Simulation summary

Task: estimate the r2SCAN meta-GGA result for K3Pt2O4 [Cmcm].
Answer: density 5.86 g/cm³, energy above competing phases -51 meV/atom and cohesive energy 4.02 eV/atom

Task: estimate the HSE06 under pressure (with r²SCAN+rVV10's cells and pressures) result for Ba2InSbSe5 [Cmc21].
Answer: least direct HSE06 gap's slope with the logarithm of the volume -0.49 eV

Task: estimate the r²SCAN+rVV10 result for I-Cu2WS4 [I-42m].
Answer: volume 21.0 Å³ per atom

Task: estimate the r2SCAN meta-GGA result for cubic barium fluoride.
Answer: volume 19.8 Å³ per atom
When it is measured, the volume is 19.86 Å³/atom (diffraction).

Q: What does r²SCAN+rVV10 give for ScTeI [Pmmn]?
A: The density is 4.93 g/cm³, the energy above competing phases is 5 meV/atom and the cohesive energy is 4.16 eV/atom.

Task: estimate the evGW0 from r²SCAN result for Y2(OH)3F3 [P-6].
Answer: least direct gap by evGW0 8.97 eV

Task: estimate the r2SCAN meta-GGA result for CaMnO2 [R-3m].
Answer: formation energy -2.52 eV per atom

Task: estimate the r²SCAN+rVV10 result for K6Po2Te [P4/nmm].
Answer: density 3.09 g/cm³, energy above competing phases 4 meV/atom and cohesive energy 2.55 eV/atom

Task: estimate the r2SCAN meta-GGA result for LiB2C2 [Pbcn].
Answer: volume 9.1 Å³ per atom

Q: What does r²SCAN+U give for K2MnIrO6 [Fm-3m]?
A: The largest atomic moment is 3.07 μB, the size of the spin polarisation at Fermi level is 34 % and the lead of parallel spins over the best other order is 26.9 meV per magnetic atom.

Task: estimate the r²SCAN+rVV10 result for LuAsOBr [P-3m1].
Answer: formation energy -2.38 eV per atom

Q: What does r2SCAN meta-GGA give for Co3NiSi2 [P21/m]?
A: The largest atomic moment is 1.08 μB, the magnetisation is 0.41 T, the size of the spin polarisation at Fermi level is 32 % and the lead of parallel spins over the best other order is 14 meV per magnetic atom.